Task: estimate the r2SCAN+rVV10 result for orthorhombic Cs2RbBiTe3 [Pnma, No. 62].
Answer: lattice thermal conductivity in its best direction at 300 K by the Boltzmann equation in r2SCAN 0.28 W/(m K)

Q: What does r2SCAN give for orthorhombic MgZnNbO2F3 [Pmn21, No. 31] (temperature: 300)?
A: The lattice thermal conductivity in its best direction at 300 K by the Boltzmann equation in r2SCAN is 12.65 W/(m K), the mean lattice thermal conductivity with one isotope of each element at 300 K by the Boltzmann equation in r2SCAN is 7.63 W/(m K), the share of the heat-carrying phonons' scattering that is by four-phonon collisions at 300 K by the Boltzmann equation in r2SCAN is 10.6 %, the free path beyond which half of the heat is carried at 300 K by the Boltzmann equation in r2SCAN is 10.8 nm, the lattice thermal conductivity along a at 300 K by the Boltzmann equation in r2SCAN is 12.65 W/(m K) and the lattice thermal conductivity along b at 300 K by the Boltzmann equation in r2SCAN is 1.93 W/(m K).

Task: estimate the r2SCAN+rVV10 result for monoclinic Tb2OBr3 [C2/m, No. 12].
Answer: lattice thermal conductivity in its best direction at 300 K by the Boltzmann equation in r2SCAN 4.60 W/(m K)

Task: estimate the r2SCAN+rVV10 result for tetradymite-type Bi2Te2Se [R-3m, No. 166] (temperature: 300).
Answer: lattice thermal conductivity in its best direction at 300 K by the Boltzmann equation in r2SCAN 2.56 W/(m K), mean lattice thermal conductivity with one isotope of each element at 300 K by the Boltzmann equation in r2SCAN 1.95 W/(m K), share of the heat-carrying phonons' scattering that is by four-phonon collisions at 300 K by the Boltzmann equation in r2SCAN 8.3 %, free path beyond which half of the heat is carried at 300 K by the Boltzmann equation in r2SCAN 42.3 nm, lattice thermal conductivity along a at 300 K by the Boltzmann equation in r2SCAN 2.56 W/(m K) and lattice thermal conductivity along b at 300 K by the Boltzmann equation in r2SCAN 2.56 W/(m K)
Measurements on it find a thermal conductivity of 1.35 W/(m K) (in the basal plane, 300 K, less the electrons' part, lattice part).

Q: What does r2SCAN give for MoGeSi [P3212] (temperature: 300)?
A: The lattice thermal conductivity in its best direction at 300 K by the Boltzmann equation in r2SCAN is 12.02 W/(m K), the mean lattice thermal conductivity with one isotope of each element at 300 K by the Boltzmann equation in r2SCAN is 10.31 W/(m K), the share of the heat-carrying phonons' scattering that is by four-phonon collisions at 300 K by the Boltzmann equation in r2SCAN is 2.8 %, the free path beyond which half of the heat is carried at 300 K by the Boltzmann equation in r2SCAN is 47.9 nm, the lattice thermal conductivity along a at 300 K by the Boltzmann equation in r2SCAN is 8.55 W/(m K) and the lattice thermal conductivity along b at 300 K by the Boltzmann equation in r2SCAN is 8.55 W/(m K).

Q: What does r2SCAN give for chalcopyrite BeGeN2 (temperature: 300)?
A: The lattice thermal conductivity in its best direction at 300 K by the Boltzmann equation in r2SCAN is 88.35 W/(m K), the mean lattice thermal conductivity with one isotope of each element at 300 K by the Boltzmann equation in r2SCAN is 95.45 W/(m K), the share of the heat-carrying phonons' scattering that is by four-phonon collisions at 300 K by the Boltzmann equation in r2SCAN is 1.2 %, the free path beyond which half of the heat is carried at 300 K by the Boltzmann equation in r2SCAN is 257.3 nm, the lattice thermal conductivity along a at 300 K by the Boltzmann equation in r2SCAN is 74.29 W/(m K) and the lattice thermal conductivity along b at 300 K by the Boltzmann equation in r2SCAN is 74.29 W/(m K).

Q: What does r2SCAN give for Zr4O5N2 [I4cm]?
A: The lattice thermal conductivity in its best direction at 300 K by the Boltzmann equation in r2SCAN is 7.09 W/(m K).

Task: estimate the r2SCAN+rVV10 result for Ag2Ti2VO6(PO4) [Pna21] (temperature: 300).
Answer: lattice thermal conductivity in its best direction at 300 K by the Boltzmann equation in r2SCAN 1.08 W/(m K), mean lattice thermal conductivity with one isotope of each element at 300 K by the Boltzmann equation in r2SCAN 1.00 W/(m K), share of the heat-carrying phonons' scattering that is by four-phonon collisions at 300 K by the Boltzmann equation in r2SCAN 15.2 %, free path beyond which half of the heat is carried at 300 K by the Boltzmann equation in r2SCAN 0.9 nm, lattice thermal conductivity along a at 300 K by the Boltzmann equation in r2SCAN 0.85 W/(m K) and lattice thermal conductivity along b at 300 K by the Boltzmann equation in r2SCAN 1.08 W/(m K)

Task: estimate the r2SCAN result for orthorhombic Zn2GaO2N [Cmc21, No. 36].
Answer: lattice thermal conductivity in its best direction at 300 K by the Boltzmann equation in r2SCAN 40.19 W/(m K) and rise in the lattice thermal conductivity in r2SCAN at 300 K with one isotope of each element 5.7 %

Q: What does r2SCAN give for rhombohedral CaTiTa3V2Co2Ru4Sb7 [R3m, No. 160] (temperature: 300)?
A: The lattice thermal conductivity in its best direction at 300 K by the Boltzmann equation in r2SCAN is 8.93 W/(m K), the mean lattice thermal conductivity with one isotope of each element at 300 K by the Boltzmann equation in r2SCAN is 6.95 W/(m K), the share of the heat-carrying phonons' scattering that is by four-phonon collisions at 300 K by the Boltzmann equation in r2SCAN is 3.5 %, the free path beyond which half of the heat is carried at 300 K by the Boltzmann equation in r2SCAN is 50.8 nm, the lattice thermal conductivity along a at 300 K by the Boltzmann equation in r2SCAN is 8.93 W/(m K) and the lattice thermal conductivity along b at 300 K by the Boltzmann equation in r2SCAN is 8.93 W/(m K).

Q: What does r2SCAN give for aragonite calcium carbonate [Pnma, No. 62] (temperature: 300)?
A: The lattice thermal conductivity in its best direction at 300 K by the Boltzmann equation in r2SCAN is 2.55 W/(m K), the mean lattice thermal conductivity with one isotope of each element at 300 K by the Boltzmann equation in r2SCAN is 2.55 W/(m K), the share of the heat-carrying phonons' scattering that is by four-phonon collisions at 300 K by the Boltzmann equation in r2SCAN is 23.0 %, the free path beyond which half of the heat is carried at 300 K by the Boltzmann equation in r2SCAN is 6.8 nm, the lattice thermal conductivity along a at 300 K by the Boltzmann equation in r2SCAN is 2.51 W/(m K) and the lattice thermal conductivity along b at 300 K by the Boltzmann equation in r2SCAN is 2.40 W/(m K).
Experimentally, it has a thermal conductivity of 2.23 W/(m K) (aragonite).

Q: What does r2SCAN give for GaAl3O6 [R3] (temperature: 300, grain: 20)?
A: The lattice thermal conductivity in its best direction at 300 K by the Boltzmann equation in r2SCAN is 19.59 W/(m K), the mean lattice thermal conductivity with one isotope of each element at 300 K by the Boltzmann equation in r2SCAN is 18.72 W/(m K), the share of the heat-carrying phonons' scattering that is by four-phonon collisions at 300 K by the Boltzmann equation in r2SCAN is 2.7 %, the free path beyond which half of the heat is carried at 300 K by the Boltzmann equation in r2SCAN is 80.3 nm, the lattice thermal conductivity along a at 300 K by the Boltzmann equation in r2SCAN is 18.12 W/(m K) and the lattice thermal conductivity along b at 300 K by the Boltzmann equation in r2SCAN is 18.12 W/(m K).